Simulation summary

K2BaTe2 (P4/nmm)
functional: the RPA on formation and cohesion (on r2SCAN's orbitals)
formation energy by the RPA: -1.49 eV per atom

Ba₂Sn₂Te (R3̄m, No. 166)
functional: the RPA on formation and cohesion (on r2SCAN's orbitals)
remark: from white Sn
formation energy by the RPA: -1.25 eV per atom

SrCuN (P42/mmc)
functional: the RPA on formation and cohesion (on r2SCAN's orbitals)
formation energy by the RPA: -0.48 eV per atom
cohesive energy by the RPA: 3.67 eV per atom

B₂₄C₃O₂ (Cm, No. 8)
functional: the RPA on formation and cohesion (on r2SCAN's orbitals)
formation energy by the RPA: -0.43 eV per atom
cohesive energy by the RPA: 5.96 eV per atom

Al₄Ge₃ (Imm2, No. 44)
functional: the RPA on formation and cohesion (on r2SCAN's orbitals)
formation energy by the RPA: 0.03 eV per atom
cohesive energy by the RPA: 3.47 eV per atom

Y₄Sc₅Zr₂Rh₉B₁₆ (P6̄m2, No. 187)
functional: the RPA on formation and cohesion (on r2SCAN's orbitals)
remark: from hcp Zr
formation energy by the RPA: -0.84 eV per atom

Y₄Rh₆PtGe₆ (Im3̄m, No. 229)
functional: the RPA on formation and cohesion (on r2SCAN's orbitals)
formation energy by the RPA: -1.01 eV per atom
cohesive energy by the RPA: 5.70 eV per atom

Sr₂AsI (R3̄m, No. 166)
functional: the RPA on formation and cohesion (on r2SCAN's orbitals)
remark: from grey As
formation energy by the RPA: -1.66 eV per atom

InBi (P42/mnm)
functional: the RPA on formation and cohesion (on r2SCAN's orbitals)
formation energy by the RPA: 0.08 eV per atom
cohesive energy by the RPA: 2.41 eV per atom

chlorine pentafluoride (Cmc2₁, No. 36)
functional: the RPA on formation and cohesion (on r2SCAN's orbitals)
formation energy by the RPA: -0.39 eV per atom
cohesive energy by the RPA: 1.19 eV per atom

Y₂PdAs₂ (P6₃/mmc, No. 194)
functional: the RPA on formation and cohesion (on r2SCAN's orbitals)
remark: from grey As
formation energy by the RPA: -1.46 eV per atom

hexagonal La2O3 (P-3m1)
functional: the RPA on formation and cohesion (on r2SCAN's orbitals)
formation energy by the RPA: -3.60 eV per atom
measured: formation enthalpy = -1790 kJ/mol (A-type hexagonal, 298 K)

ScPt4Al (P4/mmm)
functional: the RPA on formation and cohesion (on r2SCAN's orbitals)
formation energy by the RPA: -1.11 eV per atom
cohesive energy by the RPA: 6.03 eV per atom

cupric oxide (P4₂/mmc, No. 131)
functional: the RPA on formation and cohesion (on r2SCAN's orbitals)
formation energy by the RPA: -0.72 eV per atom
cohesive energy by the RPA: 3.58 eV per atom
measured: CuO (C2/c): cohesive energy = 741 kJ/mol (heats of formation); CuO (tenorite, C2/c): formation enthalpy = -165.3 kJ/mol (298 K)

Ba₃P₄ (Fdd2, No. 43)
functional: the RPA on formation and cohesion (on r2SCAN's orbitals)
formation energy by the RPA: -1.12 eV per atom
cohesive energy by the RPA: 3.80 eV per atom

Si(SeO₃)₂ (P6₃mc, No. 186)
functional: the RPA on formation and cohesion (on r2SCAN's orbitals)
formation energy by the RPA: -1.32 eV per atom
cohesive energy by the RPA: 3.98 eV per atom

MoMnSb₂ (P2₁/m, No. 11)
functional: the RPA on formation and cohesion (on r2SCAN's orbitals)
remark: from α-Mn
formation energy by the RPA: -0.08 eV per atom

CaIn₂ (P6₃/mmc, No. 194)
functional: the RPA on formation and cohesion (on r2SCAN's orbitals)
remark: from fcc In
formation energy by the RPA: -0.44 eV per atom

CaCl2F8 (P4/mcc)
functional: the RPA on formation and cohesion (on r2SCAN's orbitals)
formation energy by the RPA: -1.42 eV per atom
cohesive energy by the RPA: 2.30 eV per atom

yttrium scandate (R3c, No. 161)
functional: the RPA on formation and cohesion (on r2SCAN's orbitals)
formation energy by the RPA: -3.86 eV per atom
cohesive energy by the RPA: 6.98 eV per atom

LiZn₂ScS₄ (R3̄m, No. 166)
functional: the RPA on formation and cohesion (on r2SCAN's orbitals)
formation energy by the RPA: -1.47 eV per atom
cohesive energy by the RPA: 3.79 eV per atom

MgBeAlNbN₄ (Pc, No. 7)
functional: the RPA on formation and cohesion (on r2SCAN's orbitals)
formation energy by the RPA: -1.13 eV per atom
cohesive energy by the RPA: 5.36 eV per atom

rock salt lanthanum antimonide
functional: the RPA on formation and cohesion (on r2SCAN's orbitals)
formation energy by the RPA: -1.40 eV per atom
measured: formation enthalpy = -261.1 kJ/mol (300 K, direct-reaction isoperibol calorimetry)